{"compound": "SiO2", "space_group": "Ibam", "system": "at a pressure of 6 GPa", "method": "r²SCAN+D3(BJ)", "volume [Å³/atom]": 11, "experiment": "SiO2 (P3121) at ambient pressure: volume 12.58 Å³/atom (diffraction)"}